Computed values

compound  symmetry  case  theory  remark  result  experiment
strontium tetraborate (SrB₄O₇)  Pmn2₁  -  r²SCAN  -  formation energy -2.8 eV/atom  formation enthalpy = -3332.6 kJ/mol (orthorhombic, 298 K)
magnesite (magnesium carbonate)  -  -  HSE  -  elastic constant C33 154 GPa; elastic constant C44 55.0 GPa; elastic constant C66 91.7 GPa  C33 = 156 GPa (ultrasonic), C44 = 59.7 GPa (Brillouin spectroscopy), C66 = 93 GPa (Brillouin scattering)
epsilon-Cu₃Sn  Cmcm  -  PET-OMATPES (a learned potential that was trained on r2SCAN), at its own relaxed structure and not DFT's  -  volume 14 Å³/atom  volume = 14.27 Å³/atom (293 K, diffraction)
beta-Ga2Se3  Cc  on the r2SCAN structure  B3LYP  -  calculated least direct gap 2.36 eV  band gap = 1.98 eV (β, 300 K, electrical)
tetragonal cesium superoxide  -  -  BEEF-vdW  -  spin moment of O 0.33 μB  -
1T-palladium ditelluride  -  -  HSEsol  -  volume 24 Å³/atom  volume = 23.90 Å³/atom (113 K, diffraction)
FeV2O4  Fd-3m  -  RPBE  -  bulk modulus 169 GPa  -
tetragonal BiOI  P4/nmm  -  GGA-PBEsol  -  formation energy -1.0 eV/atom  -
Cr₅Ge₃  I4/mcm  -  SCAN  -  volume 14 Å³/atom  -
NaCl-type calcium telluride  -  -  vdW-DF-cx  -  isotropic shear modulus 25.9 GPa; isotropic Young's modulus 63.7 GPa; isotropic Poisson's ratio 0.232; elastic constant C11 94.4 GPa; elastic constant C12 12.2 GPa; elastic constant C13 12.2 GPa  -
chalcopyrite zinc silicon arsenide  -  -  r²SCAN  -  cohesive energy 3.25 eV per atom  -
tetragonal BiOBr  P4/nmm  -  HSE  without LO-TO splitting  highest zone-center phonon frequency 499 cm-1  -